Simulation summary

C7Sn (#8); GFN1-xTB (tight binding) (remark: doubtful: it relaxed to a cell whose proportions differ from the given one's by over 8%); average volume per atom 9.1 A^3/atom
W2TaN3 (P-6m2); SevenNet-0 (machine-learned potential); average volume per atom 10.6 A^3/atom
rock-salt TaC (Fm-3m), at 3 GPa; SevenNet-0 (machine-learned potential); average volume per atom 11.2 A^3/atom [expt.: TaC (Fm-3m) at ambient pressure: volume 11.04 Å³/atom (diffraction)]
SrPdO2 (#123), biaxially strained by +2% in the (100) plane; PET-MAD-S 1.6 (machine-learned potential); average volume per atom 14.5 A^3/atom
KCuTiN2 (#115); PET-OMAD-S (machine-learned potential); average volume per atom 15.5 A^3/atom
O3-NaRhO2, biaxially strained by -1.5% in the (0001) plane; DFT (PBEsol); average volume per atom 10.5 A^3/atom [expt.: unstrained NaRhO2 (R-3m): volume 10.75 Å³/atom (diffraction)]
SnBi2Te4 (I-4m2); PET-OMAD-S (machine-learned potential); average volume per atom 33.9 A^3/atom
SnMgO2 (#74), biaxially strained by +3% in the (001) plane; vdW-DF-C09; average volume per atom 16.8 A^3/atom
Hf3ZrO8 (#38), [100] axis strained uniaxially by +0.8%; DFT (PBEsol); average volume per atom 11.0 A^3/atom
CuPt-ordered In2PAs (R3m); DFT (PBEsol); average volume per atom 26.8 A^3/atom
Ti2CN (P-3m1), +0.75% uniaxial strain along [0001]; MACE-MPA-0 (machine-learned potential); average volume per atom 9.9 A^3/atom
Ag (Fm-3m), at 6 GPa; rSCAN; average volume per atom 16.4 A^3/atom [expt.: Ag (Fm-3m) at ambient pressure: volume 16.87 Å³/atom (diffraction)]